Simulation summary

Within DFT (r2SCAN), orthorhombic Ca₂Co₂CuO₅ in Amm2, no. 38 (-1% biaxial strain in the (001) plane) is found to have a volume of 11.6 Å³ per atom.
tetragonal Lu₂IrCo in P4/mmm, no. 123 (at 5 GPa) was studied in DFT (r2SCAN), where its volume equals 17.6 Å³ per atom.
monoclinic Hf₂Nb₃Te₄ in Cm, no. 8 (+3.6% shear strain between [001] and [010]) was studied in HISS, where its computed band gap equals 0.00 eV.
trigonal SrY₂S₃ in P3̄m1, no. 164 (started as P-3m1 (form 1)) was studied in hybrid DFT (HSE06), where its computed band gap equals 0.00 eV.
orthorhombic HfZr₂SiO₈ in Pmmn, no. 59 was studied in DFT-PBEsol, where its onset of strong absorption (10 per μm) equals 4.091 eV, its reflectance at 589 nm equals 14.86 %, its refractive index at 589 nm equals 2.255, its extinction coefficient at 589 nm equals 0.000, its refractive index at 193 nm equals 2.164 and its extinction coefficient at 193 nm equals 1.050.
Within DFT (r2SCAN), trigonal Fe₂Pt in P3̄m1, no. 164 (at 5 GPa) is found to have a density of states within about 0.2 eV of the Fermi level of 0.963 states/eV per atom, a spin polarisation near the Fermi level of -71.28 % and a largest spin moment on one atom of 3.138 μB.
RuCuAl in Imma (-0.5% uniaxial strain along [001]) was studied in DFT (r2SCAN), where its lattice constant a equals 4.652 Å, its lattice constant b equals 5.022 Å, its lattice constant c equals 6.615 Å, its density equals 8.235 g/cm³, its mean distance to the nearest neighbour equals 2.478 Å and its shortest distance from Ru to its first shell of neighbours equals 2.728 Å.
monoclinic ZnGa₂SeTe₃ in C2, no. 5 was studied in GLLB-SC, where its mean electron mass equals 0.17 electron masses.
Within DFT (LDA), cubic AuZn₅ in F4̄3m, no. 216 (remark: doubtful) is found to have an extinction coefficient at 589 nm of 5.980.
Within r2SCAN0, rhombohedral Bi₃SbTe₆ in R3̄m, no. 166 (R-3m order with 17% unlike pairs) is found to have a computed band gap of 1.37 eV.
CuNCO in Cm (+3.6% uniaxial strain along [010], other dimensions held) was studied in r2SCAN+rVV10, where its mean electron mass equals 1.28 electron masses.
Within hybrid DFT (HSE06), tetragonal TaO₂ (tantalum dioxide) in I4₁/a, no. 88 (+1.5% shear strain between [110] and [001]) is found to have a computed smallest direct gap of 1.564 eV, an energy relative to the unstrained cell of 0.880 meV/atom and a shear stress of 1.580 GPa. When TaO2 (P42/mnm) is measured, the band gap is 0.3 eV (film, spectroscopic ellipsometry).
rhombohedral SrPdCl₆ in R3̄, no. 148 was studied in SevenNet-l3i5 (machine-learned potential) (remark: without LO-TO splitting), where its top optical phonon equals 281 cm⁻¹.
tetragonal Nb₃Fe₂Ni in I4/mmm, no. 139 was studied in DFT-PBEsol, where its density of states within about 0.4 eV of the Fermi level equals 1.131 states/eV per atom, its spin polarisation near the Fermi level equals 24.67 % and its largest spin moment on one atom equals 1.183 μB.
tetragonal NaMgSb in P4/nmm, no. 129 was studied in DFT-PBEsol (remark: doubtful), where its mean electronic relative permittivity equals 9.444 and its long-wavelength refractive index (mean over directions) equals 3.073.
Within DFT (LDA), tetragonal MoRh₃Al₂ in P4/mmm, no. 123 (+0.75% uniaxial strain along [001]) is found to have a computed band gap of 0.00 eV.
triclinic NbPtS₂TeSe in P1, no. 1 (P1 order with 80% unlike pairs) was studied in r2SCAN+D3(BJ), where its energy of formation equals -0.66 eV per atom.
monoclinic LaYAg₃Zn in Cm, no. 8 (+1% biaxial strain in the (100) plane) was studied in DFT-PBEsol, where its volume equals 21.8 Å³ per atom.
trigonal Mg₂SSe in P3m1, no. 156 was studied in SevenNet-l3i5 (machine-learned potential), where its elastic constant C44 equals 15.79 GPa, its Poisson's ratio (Hill average) equals 0.341, its longitudinal speed of sound in a polycrystal equals 5.257 km/s, its transverse speed of sound in a polycrystal equals 2.583 km/s and its elastic Debye temperature equals 295.3 K.
Fe2Co in P-3m1 (-1.2% biaxial strain in the (0001) plane) was studied in DFT-PBEsol, where its strain normal to the (0001) plane equals 0.802 %.
trigonal Au₃Cu₂ in P3̄m1, no. 164 (+3.6% uniaxial strain along [11-20], other dimensions held) was studied in hybrid DFT (HSE06), where its computed band gap equals 0.00 eV.
Within DFT (LDA), dhcp aluminum (+2.25% biaxial strain in the (0001) plane, other dimensions held) is found to have a density of states within about 0.2 eV of the Fermi level of 0.404 states/eV per atom, a mean Fermi velocity of 12.96 10⁵ m/s, an energy relative to the unstrained cell of 9.854 meV/atom and a mean in-plane stress, positive in tension of 3.953 GPa.
Within DFT (r2SCAN), monoclinic Pb₄Se₅S in C2/m, no. 12 (remark: doubtful: it relaxed to a cell whose proportions differ from the given one's by over 8%) is found to have a density of states within about 0.2 eV of the Fermi level of 0.193 states/eV per atom.
Within DFT-PBEsol, orthorhombic Mn₅Al₆ in Immm, no. 71 is found to have a volume of 13.3 Å³ per atom.
orthorhombic Al₅Ga₃N₈ in C222, no. 21 was studied in DD-r2SCANH, where its computed band gap equals 4.29 eV.
Within DD-RSH-CAM, CrVO4-type gallium phosphate (on the lattice of AlPO4) is found to have a computed band gap of 7.93 eV. Experiment gives unstrained GaPO4 (P3121) a band gap of 7.1 eV.
Mo3VS8 in Cmcm was studied in r2SCAN+SOC, where its computed band gap equals 0.00 eV.
triclinic C₄H₅NO₄S in P1̄, no. 2 was studied in rVV10 (remark: doubtful), where its lattice constant a equals 6.322 Å. In experiments on C4H5NO4S (P-1), a = 6.331, b = 7.472, c = 7.715 Å (150 K, X-ray diffraction, on the paper's own axes).
Within DFT (LDA), tetragonal Co₃Ga in I4/mmm, no. 139 (on the lattice of Rh3Ga) is found to have a net moment of 1.02 μB per atom.
Within TPSS, orthorhombic PbAg₂GeO₄ in I222, no. 23 is found to have an onset of strong absorption (10 per μm) of 2.221 eV, a reflectance at 589 nm of 24.27 %, a refractive index at 589 nm of 2.890, an extinction coefficient at 589 nm of 0.362, a refractive index at 193 nm of 1.693 and an extinction coefficient at 193 nm of 1.060.
rhombohedral CuAlS₂ (copper aluminum disulfide) in R3m, no. 160 was studied in hybrid DFT (HSE06), where its computed band gap equals 2.35 eV. As measured, CuAlS2 (chalcopyrite) has a band gap of 3.5 eV (approximate).
trigonal Mg₃Cu₂Hg₂P₄ in P3̄m1, no. 164 was studied in PET-OMat-S (machine-learned potential), where its lowest optical phonon at the zone centre (negative if imaginary) equals 18.80 cm⁻¹.